First-principles data

Mo3Fe (space group Pm-3n, no. 223) | BEEF-vdW | calculated band gap: 0.00 eV
Sc5Ta4S (space group I4/mmm, no. 139) | PET-OMat-S (machine-learned potential) | lowest optical phonon frequency at Γ (imaginary shown as negative): 34.45 cm-1
Ba2In3GaO8 (space group P3, no. 143) | DFT (r2SCAN) | electron effective mass: 0.33 m_e
CF5NS2 (space group P-1), -1% biaxial strain in the (100) plane | HSE06+BSE | ground-state direct-exciton binding energy: 3.589 eV
MgHg2Be2Te5 (space group R3m, no. 160) | DFT-PBEsol | volume: 29.2 Å3/atom
Ti2TaAlIr4Co8 (space group Fmm2) | DFT (r2SCAN) | net magnetization: 0.67 μB per atom
Al9Ga3N2 (space group P-3m1, no. 164) | r2SCAN+D3(BJ) | volume: 15.3 Å3/atom
Fe3Ni (space group P2/m), +2% uniaxial strain along [100], other dimensions held | DFT-PBEsol (remark: doubtful) | E_strain: 4.502 meV atom⁻¹
Ta4Mo3W (space group P4/mmm, no. 123) | DFT (r2SCAN) | ρ: 14.84 g/cm^3 | avg. NN distance r_NN: 2.788 angstrom | length of lattice vector a: 3.221 angstrom | cell length c: 12.89 angstrom | mean Mo-site bond distance (CN = 8): 2.788 angstrom
CaYLi2Pb2 (space group P-3m1, no. 164) | PET-OMat-S (machine-learned potential) | lowest optical phonon frequency at Γ (imaginary shown as negative): 65.76 cm-1
Ca4Pt4Si3Ge (space group R3, no. 146) | v2-sregTM | DOS within ~0.4 eV of E_F: 0.285 states/eV per atom
H4SnNI3 (space group R3) | MACE-MPA-0 (machine-learned potential) | single-crystal elastic constant C44: 3.84 GPa | Poisson's ratio from the Hill-averaged bulk and shear moduli: 0.319 | polycrystalline longitudinal elastic wave velocity v_l: 2.079 km/s | aggregate shear-wave velocity V_S: 1.072 km/s | elastic Debye temperature θ_D: 117.2 K
In4Al3P5As2 (space group R3m, no. 160) | BLYP+D3 | electron effective mass: 0.10 m_e
Ti4InSiC2 (space group P-6m2, no. 187) | hybrid DFT (HSE06) | single-crystal elastic constant C33: 315.0 GPa | single-crystal elastic constant C44: 122.2 GPa | Poisson's ratio from the Hill-averaged bulk and shear moduli: 0.196 | polycrystalline longitudinal elastic wave velocity v_l: 7.746 km/s | aggregate shear-wave velocity V_S: 4.765 km/s | elastic Debye temperature θ_D: 653.6 K
TiFe4In (space group F-43m, no. 216) | DFT (LDA) (remark: doubtful) | bulk elastic modulus: 205 GPa
Cr2TaHfC4 (space group P2/m) | r2SCAN+rVV10 (remark: not the ground state) | ΔH_f: -0.43 eV atom⁻¹
LiSr2AuO4 (space group P4/mmm, no. 123) | DFT-PBEsol | orientationally averaged effective hole mass (harmonic average): 1.268 m_e
chromium nitride (space group I4/mmm, no. 139), biaxial ε_∥ = +2%, (110) plane | optB86b-vdW | net magnetization: 0.00 μB per atom
CdMg4O5 (space group I4/mmm) | SevenNet-0 (machine-learned potential) | lowest optical phonon frequency at Γ (imaginary shown as negative): 91.24 cm-1
Ga3Al4P6As (space group R3m, no. 160), biaxial ε_∥ = +3.6%, (0001) plane | hybrid DFT (HSE06) | calculated band gap: 1.98 eV
Ni3Si4 (space group C2/m), -1.2% biaxial strain in the (010) plane | DFT-PBEsol (remark: doubtful: the k-mesh, or the interpolation on it, may be too coarse) | DOS within ~0.2 eV of E_F: 0.326 states/eV per atom
iron trihydride (space group Pm-3m, no. 221) | rMS-RPBEl | net magnetization: 0.16 μB per atom
Ag3P11 (space group Cm, no. 8), P = 1.5 GPa | hybrid DFT (HSE06) | length of lattice vector a: 12.93 angstrom | b lattice parameter: 7.534 angstrom | cell length c: 6.590 angstrom | ρ: 3.922 g/cm^3 | avg. NN distance r_NN: 2.239 angstrom | shortest Ag–neighbor distance in the first coordination shell: 2.470 angstrom; vs measured: Ag3P11 (monoclinic, Cm) at ambient pressure: density 3.88 g/cm³ (X-ray density, X-ray diffraction)
WAlO4 (space group Cmmm, no. 65), +1.5% equibiaxial strain in (001), other strain components zero | hybrid DFT (HSE06) | DOS within ~0.2 eV of E_F: 0.057 states/eV per atom | E_strain: 8.455 meV atom⁻¹ | ⟨σ_∥⟩ (tension positive): 8.859 GPa
BiTl2FeO6 (space group R3, no. 146) | DFT-PBEsol (remark: not the ground state) | ΔH_f: -0.90 eV atom⁻¹
ScB4N5 (space group Imm2, no. 44) | HSE12s | calculated smallest valence-to-conduction band gap at the same k-point: 1.292 eV | median energy of optical excitations: 9.569 eV
eta-AuSn4 (space group Ccce) | DFT (r2SCAN) | volume: 25.5 Å3/atom; vs measured: AuSn4 (Aea2): volume 24.84 Å³/atom (diffraction)
AuGaSeTe (space group P-6m2, no. 187) | BEEF-vdW | ΔH_f: -0.12 eV atom⁻¹
LaMnRuP2 (space group F222, no. 22) | DFT-PBEsol | volume: 16.2 Å3/atom
BaLuCuFeO5 (space group P4mm) | DFT-PBEsol (remark: not the ground state) | volume: 12.2 Å3/atom; vs measured: volume 12.58 Å³/atom (diffraction)
Co2HfGe2 (space group I4/mmm, no. 139) | DFT (r2SCAN) | calculated band gap: 0.00 eV
Zr2ScN (space group P63/mmc, no. 194) | AM05 (remark: doubtful: it includes the strain energy of another functional's geometry) | ΔH_f: -1.02 eV atom⁻¹